Calculations on anatase-type tin(IV) oxide (I41/amd) with HSE06 hybrid DFT yield a theoretical band gap of 2.87 eV. As measured, SnO2 (P42/mnm) has a band gap of 3.6 eV (300 K, optical).